SnHgPb2S4 (R-3m)
functional: SCAN
CBM effective mass: 0.24 m_0

SiI3F (Pnma), at 4.5 GPa
functional: HSE06+D3(BJ)
computed energy gap: 3.65 eV

rutile (TiO2)
functional: GGA-PBEsol
Hill-averaged shear modulus G_H: 110.2 GPa
VRH Young's modulus: 284.6 GPa
single-crystal elastic constant C11: 275.3 GPa
single-crystal elastic constant C12: 197.8 GPa
single-crystal elastic constant C13: 161.0 GPa
observed: shear modulus 113.1 GPa (rutile), Young's modulus 283 GPa (rutile, ceramic), C11 271.43 GPa (rutile, single crystal, 298 K), C12 175 GPa (single crystal, 300 K), C13 149 GPa (rutile, single crystal, 293 K)

Sn2Ir2Mg (P-3m1)
functional: AM05
V/N: 18.6 A^3/atom

Sn2V3TiGe2 (P3m1)
functional: LDA
formation energy: -0.09 eV/atom

chalcopyrite GaAgSe2, at 4 GPa
functional: PET-OMAD-S (machine-learned potential)
V/N: 22.9 A^3/atom
observed: GaAgSe2 (I-42d) at ambient pressure: volume 24.42 Å³/atom (diffraction)

ordered Sr0.5Ca0.5O (P-3m1)
functional: GGA-PBEsol
formation energy: -2.80 eV/atom

SnZnS2 (Pmmm)
functional: PET-OMat-S (machine-learned potential)
lowest optical phonon frequency at Γ (imaginary shown as negative): -147.4 cm^-1

SnIn2S5 (P1)
functional: GGA-PBEsol
CBM effective mass: 0.24 m_0

NaKRbP (P63mc)
functional: LDA
V/N: 29.5 A^3/atom

In3CuP2Te2 (P-4m2)
functional: HSE
computed energy gap: 0.81 eV

C8H12N4 (P-1), -2.4% uniaxial strain along [001]
functional: r2SCAN+D3(BJ)
V/N: 9.2 A^3/atom
observed: unstrained C8H12N4 (P-1): volume 9.86 Å³/atom (183 K, diffraction)

Si2GeC3 (Cm), Cm order with 33% unlike pairs
functional: PET-OMat-S (machine-learned potential)
formation energy: -0.04 eV/atom

GeC (P3m1)
functional: GGA-PBEsol
computed energy gap: 1.85 eV

MoNbBa2O6 (Fm-3m), at 10 GPa
functional: GGA-PBEsol
remark: not the ground state; doubtful
highest spin magnetic moment among all atomic sites: 0.137 μ_B

Ni2Fe5Mn (Pmmm)
functional: r²SCAN
electronic DOS in a window of about ±0.2 eV centered on the Fermi energy: 0.568 states/eV per atom
near-E_F spin polarization: -48.78 %
highest spin magnetic moment among all atomic sites: 3.564 μ_B

NiPdPtCo (P2/m)
functional: MACE-MPA-0 (machine-learned potential)
bulk modulus B_0: 201 GPa

W2AlNaO8 (P-3m1), on the lattice of InAlW2O8
functional: rSCAN
computed E_g (direct): 5.085 eV

CdGaSbTe (R3m)
functional: PET-OMAD-S (machine-learned potential)
bulk modulus B_0: 41 GPa

MgBaSeSO8 (R3), at 10 GPa
functional: PBEsol+D3
computed E_g (direct): 4.646 eV

Al7As4Sb3 (R3)
functional: HSE
CBM effective mass: 0.32 m_0

Sb4S3Se2Te (P3m1)
functional: HSE06+D3
V/N: 26.9 A^3/atom

SnCu2Zr (P63/mmc), -3.6% biaxial strain in the (0001) plane, other dimensions held
functional: PET-OMat-S (machine-learned potential)
strain energy per atom: 45.71 meV/atom
average in-plane normal stress (+ tensile, − compressive): -12.98 GPa

AlLaBaO4 (I4mm)
functional: GGA-PBEsol
single-crystal elastic constant C33: 234.1 GPa
single-crystal elastic constant C44: 63.12 GPa
Hill-averaged Poisson ratio: 0.291
aggregate compressional wave velocity V_P: 6.093 km/s
transverse sound velocity v_t of the polycrystalline aggregate: 3.308 km/s
θ_D from elastic constants: 463.6 K

δ′-Ti2N (I41/amd), -1.2% uniaxial strain along [001]
functional: WC
electronic DOS in a window of about ±0.2 eV centered on the Fermi energy: 0.447 states/eV per atom
strain energy per atom: 1.604 meV/atom
uniaxial stress σ (positive in tension): -3.423 GPa

MgZnCo4S8 (F-43m), -2% biaxial strain in the (111) plane
functional: HSE
computed E_g (direct): 2.414 eV
strain energy per atom: 9.627 meV/atom
average in-plane normal stress (+ tensile, − compressive): -4.740 GPa

GaIn3AsSb3 (Pm)
functional: optB88-vdW
remark: doubtful: it includes the strain energy of another functional's geometry
formation energy: -0.13 eV/atom

CaSF6 (C2/m)
functional: GGA-PBEsol
computed E_g (direct): 4.009 eV

C4N5S3 (P-1), +1% uniaxial strain along [010]
functional: r2SCAN+D3(BJ)
computed energy gap: 0.00 eV

La2FeAlSe6 (Fm-3m)
functional: PET-OMat-S (machine-learned potential)
V/N: 23.1 A^3/atom

Al3PtRu2 (P4/mmm), at 20 GPa
functional: HSE
computed energy gap: 0.00 eV

C28H14O6 (P21/c), at 4 GPa
functional: r2SCANh
computed energy gap: 0.99 eV